Simulation summary

RuRh [P-6m2] by DFT-r2SCAN → shear elastic modulus 148 GPa, tensile modulus 384 GPa
CaAg2Zn9 [I4_1/amd] by DFT-r2SCAN → magnetic moment 0.00 μB/atom
Pb16Ti7SiO32 [Cm] by r2SCANh → mean atomic volume 17.6 Å³/atom
spinel CdCr2Se4 [Fd-3m] by r2SCAN+U → mean atomic volume 22.7 Å³/atom; vs experimental value: volume = 22.07 Å³/atom (diffraction)
TaNb4C4 [I4/m], O_i by DFT-PBEsol → O binding energy (one added atom) 2.67 eV, relaxation volume Ω_rel of an interstitial oxygen atom 2.3 Å^3, change in total magnetic moment of the cell on adding one O atom 0.00 μ_B
(001) LaMgNi2 surface [Pmma], spin-unpolarized by DFT-PBEsol → E_vac − EF 3.54 eV
β-SnS, Ca_i by the study of a defect (r2SCAN+rVV10, against HSE06's band edges) → mid-gap defect formation energy in the most favourable chemical-potential limit 2.48 eV, energy to form the interstitial from its elemental reservoir at a mid-gap Fermi level -1.50 eV
RbLaO2 [R-3m] by DFT-r2SCAN → particle elongation (Gibbs–Wulff construction) 1, Wulff shape flatness 1.1, surface area fraction of the dominant form on the equilibrium crystal shape 87 %, ⟨γ⟩_Wulff 0.48 J m-2, formation energy of a 5 nm nanoparticle -2.743 eV per atom, equilibrium morphology sphericity 0.836
TiAuAl [P6_3/mmc] by DFT-r2SCAN → site magnetic moment (max.) 0.82 μ_B, volume magnetization μ0M 0.00 T, absolute spin polarisation at the Fermi level 0.00 %, energetic preference for ferromagnetism over the lowest-lying alternative ordering -13 meV per magnetic atom
BiNb3Te3 [P63/m] by r2SCAN+rVV10 → mean atomic volume 26.4 Å³/atom
CuGeAsSe [R3m] by DFT-r2SCAN → mean atomic volume 21.7 Å³/atom
Ni2TiO4 [Fd-3m], species: O2 by DFT-r2SCAN → O2 release energy 4.67 eV per molecule, relative mass loss Δm/m0 for the first O2 release step 7.0 %
BaMgPb11 [C2/m] by r2SCAN+rVV10 → density 9.85 g cm⁻³, E_hull (compound itself excluded from the hull) 46 meV atom⁻¹, crystal binding energy relative to isolated atoms 3.07 eV per atom, Fermi-level density of states 0.43 per eV per atom
ZrSn4O10 [P-1], (-112) surface by DFT-r2SCAN → surface energy 1.35 J m-2
LiNiBO3 [C2/c] by r2SCAN+U → shear elastic modulus 39 GPa, tensile modulus 104 GPa
Sr6GaN5 [P6_3/mcm] by DFT-HSE06 → E_form -0.57 eV per atom
Sr3Al2O6 [P21/c], (010) surface by band alignment in G0W0 (on r2SCAN's bands) (remark: the crystal distorts in a learned potential) → E_vac − E_VBM at the G0W0 level 7.40 eV, EA (G0W0) 0.77 eV
Ru3Os [P63/mmc], (0001) surface by the study of adsorption in HSE06+D4 (starting from r2SCAN's structures) → energy of adsorption of CO from the D4-corrected HSE06 hybrid functional -2.38 eV
Al2SnTe [I-42d] by DFT-r2SCAN → shear elastic modulus 26 GPa, tensile modulus 66 GPa
MgAl(HPO4)(PO4)·2H2O [P2_1] by r2SCAN+rVV10 → magnetic moment 0.00 μB/atom
Pd3Se [Cmcm], (112) surface by the study of adsorption in HSE06+D4 (starting from r2SCAN's structures) → adsorption energy of carbon from HSE06 with the D4 dispersion correction 2.74 eV, energy of adsorption of CH3 from the D4-corrected HSE06 hybrid functional 0.89 eV, E_ads(C) − E_ads(CH3) (HSE06+D4) 1.85 eV
Ba8Ca7La8Bi8CdO48 [C2/m] by r2SCANh → calculated Eg (with SOC) 3.44 eV, density 6.86 g cm⁻³, E_hull (compound itself excluded from the hull) 16 meV atom⁻¹
KZnAs [P63/mmc] by DFT-r2SCAN → mean atomic volume 26.2 Å³/atom; vs experimental value: volume = 26.43 Å³/atom (diffraction)
ordered Mg0.25Cd0.75Te [Amm2] by the study of doping limits (r2SCAN+rVV10, against HSE06's band edges) → n-type pinning energy below the CBM -0.12 eV, Fermi-level limit for hole doping, measured upward from the top of the valence band 0.01 eV